Computed values

compound; space group; case; theory; remark; calculated band gap [eV]; measured
CaIrPb2; Cmcm; +1% biaxial strain in the (001) plane; HSE06; -; 0.00; -
SnFBr; C2/m; -; HSE06; -; 3.02; -
Ge3Nb2Zr2; C2/m, no. 12; +2.25% biaxial strain in (001), no Poisson relaxation; HSE06; -; 0.00; -
rock-salt CY; -; -; PBEsol; -; 0.00; -
CrLiTe2; P-3m1, no. 164; up-up-down spin configuration; HSE06; -; 0.44; -
Nb2Ru3Sn2; R3m; -; HSE06; -; 0.72; -
GaMnNb; P6_3/mmc, no. 194; -; HISS; -; 0.00; -
Hf2PtSe10Zr2; P3m1, no. 156; -; rev-vdW-DF2; -; 0.00; -
Hf8Mo; I4/mmm; on the lattice of Ta8Mo; PBEsol; -; 0.00; -
As2La2Pt; P6_3/mmc, no. 194; +3% biaxial strain in (0001), no Poisson relaxation; PBEsol; -; 0.00; -
SnPb7Se4Te4; Pm; -2.4% biaxial strain in the (010) plane, other dimensions held; HSE06; -; 0.41; -
C4Cl6Ge2O4Ru; P2_1/c, no. 14; external pressure of 2 GPa; optB88-vdW; -; 2.92; -
OSbSe; I4/mmm, no. 139; with the lattice vectors of SbSO; HSE06; -; 0.00; -
GaIn4P5; I-4, no. 82; -; r2SCAN0; -; 2.50; Ga0.2In0.8P (alloy, F-43m): band gap = 1.54 eV (single crystal, 300 K, direct, absorption)
Ga3SbSe4Te2; Cm, no. 8; -; HSE06; -; 1.37; -
Ti2CuAl; Pmmm; +3% biaxial strain in the (001) plane, other dimensions held; PBEsol; -; 0.00; -
S4SnSr3; Pm-3m, no. 221; -; PBEsol; -; 0.46; -
CFe2Ge2HfY; Cm, no. 8; -; SG4; -; 0.00; -
CdO; Fm-3m; -0.8% biaxial strain in the (001) plane; HSE06; doubtful; 0.85; unstrained CdO (Fm-3m): optical gap = 2.5 eV (direct)
GaO6RhSr; P312, no. 149; -; rSCAN; -; 0.00; -
CuPt-ordered AsIn2Sb; R3m, no. 160; -; LDA; -; 0.00; InAs0.50Sb0.50 (alloy, zinc blende, F-43m): band gap = 0.11 eV (film, 5 K, magneto-infrared transmission)
Au3Cd; I4/mmm, no. 139; +1% axial strain in the [110] direction; BEEF-vdW; -; 0.00; -
Nb2Pd12V; I4/m, no. 87; -; PBEsol; -; 0.00; -
C10H12N2; P2_1/c, no. 14; external pressure of 1.5 GPa; evGW@r2SCAN; -; 6.72; -